Benchmark for Rb2CoI4 (P21/m)

Density
- calculated, r2SCAN+U: 3.91 g/cm³
- calculated, r2SCAN+U+rVV10: 4.15 g/cm³
- calculated, PBE: 3.77 g/cm³
- calculated, r2SCAN: 3.96 g/cm³
- calculated, r2SCAN+rVV10: 4.2 g/cm³
- experiment: 4.02 g/cm³ (Sr2GeS4 type, single crystal, measured density)

Volume
- calculated, r2SCAN: 44.2 Å³/atom
- calculated, r2SCAN+U+rVV10: 42.1 Å³/atom
- calculated, PBE: 46.41 Å³/atom
- calculated, r2SCAN+rVV10: 41.61 Å³/atom
- calculated, r2SCAN+U: 44.69 Å³/atom
- experiment: 43.51 Å³/atom (diffraction)